Computed values

r²SCAN+D3(BJ) run on Ti3Cu3SiGe2 (P-62m), on the lattice of Sc3Cu3SiGe2 finished: density of states within about 0.2 eV of the Fermi level = 0.862 states/eV per atom
r²SCAN+SOC run on Ru2CoAl4 (R-3m), +2% uniaxial strain along [11-20] finished: density of states within about 0.2 eV of the Fermi level = 0.493 states/eV per atom
PBEsol run on TiNi4Au (F-43m) finished: density of states within about 0.2 eV of the Fermi level = 0.648 states/eV per atom, shear modulus (Hill average) = 101.6 GPa, Young's modulus (Hill average) = 263.4 GPa, elastic constant C11 = 333.4 GPa, elastic constant C12 = 157.4 GPa, elastic constant C44 = 111.7 GPa
r²SCAN run on MoNi2Ga (P4/mmm) finished: density of states within about 0.2 eV of the Fermi level = 0.825 states/eV per atom, Drude plasma energy (mean over directions) = 5.811 eV, Drude plasma energy (in the basal plane) = 6.127 eV, Drude plasma energy (along c) = 5.123 eV, resistivity times mean free path, ρλ (mean over directions) = 7.191 10⁻¹⁶ Ω m², resistivity times mean free path, ρλ (in the basal plane) = 6.312 10⁻¹⁶ Ω m²
HSE12 run on Ru (Pm-3n) finished: density of states within about 0.2 eV of the Fermi level = 0.490 states/eV per atom
r²SCAN run on NbRuMo2 (Imm2) finished: density of states within about 0.2 eV of the Fermi level = 0.893 states/eV per atom, mean Fermi velocity = 4.084 10⁵ m/s, Drude plasma energy (mean over directions) = 5.972 eV, resistivity times mean free path, ρλ (mean over directions) = 7.541 10⁻¹⁶ Ω m²
PBEsol run on Ni3In2Se2 shandite, -2.25% biaxial strain in the (11-20) plane finished: density of states within about 0.2 eV of the Fermi level = 0.511 states/eV per atom, energy relative to the unstrained cell = 7.955 meV/atom, mean in-plane stress, positive in tension = -3.507 GPa
rSCAN run on ZrAuGa (P63mc) finished: density of states within about 0.2 eV of the Fermi level = 0.284 states/eV per atom, energy relative to the F-43m structure = -48.11 meV/atom
PBEsol run on MgAgPtZn (F-43m) finished: density of states within about 0.2 eV of the Fermi level = 0.311 states/eV per atom, mean Fermi velocity = 10.64 10⁵ m/s, shear modulus (Hill average) = 28.75 GPa, Young's modulus (Hill average) = 80.12 GPa, elastic constant C11 = 132.1 GPa, elastic constant C12 = 121.8 GPa
HSE12s run on TiNbN2 (Pmm2) finished: density of states within about 0.2 eV of the Fermi level = 0.465 states/eV per atom, mean Fermi velocity = 3.333 10⁵ m/s
OFR2 run on MnCo3 (Pm-3m) finished: density of states within about 0.2 eV of the Fermi level = 1.387 states/eV per atom, mean Fermi velocity = 2.514 10⁵ m/s, spin polarisation near the Fermi level = 0.69 %, largest spin moment on one atom = 2.529 μB; vs measured: Co0.75Mn0.25 (alloy, Fm-3m): ordered moment = 0.6 μB (for Co, average moment)
HSE06 run on Y4ZnSi3 (P4/mmm), on the lattice of Y4ZnGa3 finished: density of states within about 0.2 eV of the Fermi level = 0.665 states/eV per atom
AM05 run on Sc3S4 (I4/mmm) finished: density of states within about 0.2 eV of the Fermi level = 0.265 states/eV per atom
PBEsol run on VNi5 (F-43m) finished: density of states within about 0.2 eV of the Fermi level = 0.820 states/eV per atom, shear modulus (Hill average) = 115.2 GPa, Young's modulus (Hill average) = 296.3 GPa, elastic constant C11 = 364.4 GPa, elastic constant C12 = 164.9 GPa, elastic constant C44 = 126.7 GPa
BEEF-vdW run on LiO8 (P-1) finished: density of states within about 0.2 eV of the Fermi level = 0.289 states/eV per atom
HSE03+SOC run on V5Os (Cmmm) finished: density of states within about 0.2 eV of the Fermi level = 0.803 states/eV per atom
r²SCAN+SOC run on ScZn2Ge (P4/mmm) finished: density of states within about 0.2 eV of the Fermi level = 0.262 states/eV per atom, mean Fermi velocity = 9.080 10⁵ m/s
r²SCAN+rVV10 run on ZrN (P-62m), +1.2% biaxial strain in the (0001) plane finished: density of states within about 0.2 eV of the Fermi level = 0.658 states/eV per atom
rSCAN run on Hf2NbGa (P4/mmm) finished: density of states within about 0.2 eV of the Fermi level = 0.934 states/eV per atom, mean Fermi velocity = 3.880 10⁵ m/s
PBEsol run on MgRhAl (P-62m) finished: density of states within about 0.2 eV of the Fermi level = 0.362 states/eV per atom
WC run on Hg3Sn2Se2Te3 (R3m) finished: density of states within about 0.2 eV of the Fermi level = 0.299 states/eV per atom
PBEsol run on MoCu4Al3 (P4/mmm) finished: density of states within about 0.2 eV of the Fermi level = 0.548 states/eV per atom, shear modulus (Hill average) = 51.73 GPa, Young's modulus (Hill average) = 139.7 GPa, elastic constant C11 = 243.2 GPa, elastic constant C12 = 82.09 GPa, elastic constant C13 = 145.5 GPa
r²SCAN run on VRh2Ir (Ama2) finished: density of states within about 0.2 eV of the Fermi level = 0.519 states/eV per atom
rSCAN run on Zr2Sb2S (I4/mmm) finished: density of states within about 0.2 eV of the Fermi level = 0.238 states/eV per atom